Computed values

With LDA, we obtain for MgInBr3 (Pnma) a hole mass (harmonic mean over directions) of 0.768 m_e.
With r²SCAN+rVV10, we obtain for Ga2 Mn1 O8 Sb1 (Cmmm) (P = 10 GPa) a magnetic moment of 0.17 μB/atom.
Calculations on La6CuAuAl6Si4 (P-62m) (+4.5% biaxial strain in the (0001) plane) with vdW-DF-cx yield a density of states within about 0.4 eV of the Fermi level of 0.502 states/eV per atom.
Calculations on Co2 Cu3 Ta3 (P$\bar{6}$2m) with BLYP yield a density of states within about 0.2 eV of the Fermi level of 0.671 states/eV per atom.
With GGA-PBEsol, we obtain for La1 Mn1 N1 P1 (P4/nmm) (AFM stacking of FM (001) layers) a density of states within about 0.4 eV of the Fermi level of 0.466 states/eV per atom, a largest spin moment on one atom of 1.381 μB and an energy relative to the ferromagnetic start of 2.87 meV per Mn atom.
With LDA, we obtain for xenon (Im$\bar{3}$m) (P = 0.5 GPa) an onset of strong absorption (10 per μm) of 6.527 eV, a reflectance at 589 nm of 5.819 %, a refractive index at 589 nm of 1.636, an extinction coefficient at 589 nm of 0.000, a refractive index at 193 nm of 2.057 and an extinction coefficient at 193 nm of 0.138. In the lab, Xe (solid, Fm-3m) at ambient pressure shows a refractive index of 1.49 (40 K).
With r²SCAN, we obtain for Cd1 Mg1 P4 Zn4 (C2/m) a calculated smallest direct gap of 0.530 eV.
With LDA, we obtain for cesium oxide (Pnnm) (remark: doubtful: it includes the strain energy of another functional's geometry) a formation energy of -1.20 eV/atom. In experiments on Cs2O (R-3m), the formation enthalpy is -1.19 eV/atom (298 K).
Calculations on Nb3 Ru4 Sn1 (R$\bar{3}$m) with GGA-PBEsol yield a volume of 15.6 Å³/atom.
Calculations on high-temperature tetragonal La$_{2}$NiO$_{4}$ with HSE yield a volume of 13.4 Å³/atom. As measured, it has a volume of 13.61 Å³/atom (diffraction).
With GGA-PBEsol, we obtain for Au1 Ca1 Cd3 (I4mm) a calculated band gap of 0.00 eV.
Calculations on C$_{4}$H$_{12}$Si (Pnma) (P = 8 GPa) with HSE06+D3 yield a longest distance from C to its first shell of neighbours of 1.085 Å and a change in volume of -29.93 %.